First-principles data

Ga5N2PAs2 in R3m, (11-20) surface, 5.5 Å film; HSEsol (remark: doubtful: the cell's symmetry or starting geometry may have kept it from a lower structure); calculated electronic band gap: 1.2 eV
BiO6PbSb in P312, #149; DD-r²SCANH; calculated electronic band gap: 2.4 eV
trigonal Te in P3121, (0001) surface, 11.9 Å film; HSEsol; calculated electronic band gap: 0.4 eV [measured: bulk Te (P3221): band gap = 0.32 eV]
BiCl6CsPb in P312, #149, (11-20) face, 14.6 Å thick film; PBEsol; calculated electronic band gap: 3.3 eV
DyCuAs2 in P4/nmm; HSE06; calculated electronic band gap: 0.0 eV
Ba2H3I in P-3m1, #164, (11-20) face, 6.7 Å thick film; r2SCAN; calculated electronic band gap: 3.1 eV
In2Pd, film with its surfaces parallel to the (111) planes, with a thickness of about 7 Å; HSE06; calculated electronic band gap: 0.0 eV
Ir4Ti4Zr5 in I4/m, #87, (110) face, 22.4 Å thick film; r²SCAN+SOC; calculated electronic band gap: 0.0 eV
C2Nb4PSn in P-6m2, #187, (11-20) face, 4.9 Å thick film; HSE06; calculated electronic band gap: 0.0 eV
Ru4Ti3Zn in R-3m, #166; N12; calculated electronic band gap: 0.0 eV
CaIrO4 in P21/c, #14, (010) face, 10.3 Å thick film; r²SCAN+D3(BJ)-ATM (remark: doubtful: the gap is so narrow that the bands may be crossed or inverted); calculated electronic band gap: 0.0 eV
MoO6Rh2 in P42/mnm, #136; LDA; calculated electronic band gap: 0.0 eV
Cu6TiY in Pmm2, #25; HSE12s; calculated electronic band gap: 0.0 eV
BBaCuSe3 in C2/m, #12; r2SCAN; calculated electronic band gap: 1.0 eV
Mg5SSe3Te in Cm, #8; DD-PBE0; calculated electronic band gap: 3.2 eV
Bi2FeHfO6 in P21/c, #14, (010) face, 9.0 Å thick film; PBEsol; calculated electronic band gap: 0.2 eV
Ga3Hf3NiRh2 in P-62m, #189, (10-10) face, 6.1 Å thick film; PBEsol+DMFT; calculated electronic band gap: 0.0 eV
Ag2CoCu3 in P-3m1, #164, (11-20) face, 8.0 Å thick film; HSE12s; calculated electronic band gap: 0.0 eV
CoP2RuSc in I-4m2, #119; r2SCAN; calculated electronic band gap: 0.0 eV
Al2AuCu3 in I41/amd, #141, (001) face, 17.2 Å thick film; HSE06; calculated electronic band gap: 0.0 eV
HgSSe2Zn2 in Cm, #8, (010) face, 4.0 Å thick film; HSE06; calculated electronic band gap: 2.9 eV
InPt4Sc3 in R-3m, #166, (10-10) face, 4.0 Å thick film; HSE06; calculated electronic band gap: 0.0 eV
Zr3C in R-3m, (11-20) surface, 6.5 Å film; LDA; calculated electronic band gap: 0.0 eV
BaAgSi in Immm; HSE06; calculated electronic band gap: 0.0 eV
Nb4PdTa5 in P4/mmm, #123; rev-vdW-DF2; calculated electronic band gap: 0.0 eV
LaYBi in I4/mmm, (100) surface, 8.9 Å film; HSEsol+SOC; calculated electronic band gap: 0.0 eV
CaPb in P4/mmm, #123, (110) face, 20.1 Å thick film; PBEsol; calculated electronic band gap: 0.0 eV
Al3NiY in Pnma, #62, (001) face, 21.1 Å thick film; r2SCAN; calculated electronic band gap: 0.0 eV
MgBe2P2 in P-3m1; GW (G₀W₀@PBEsol); calculated electronic band gap: 1.2 eV
Cs3TaPo4 in I-43m; HSE06; calculated electronic band gap: 2.0 eV
ThCr2Si2-type Fe2HoSi2; HSE06; calculated electronic band gap: 0.0 eV
Sc2NbB6 in P6/mmm; HSE06; calculated electronic band gap: 0.0 eV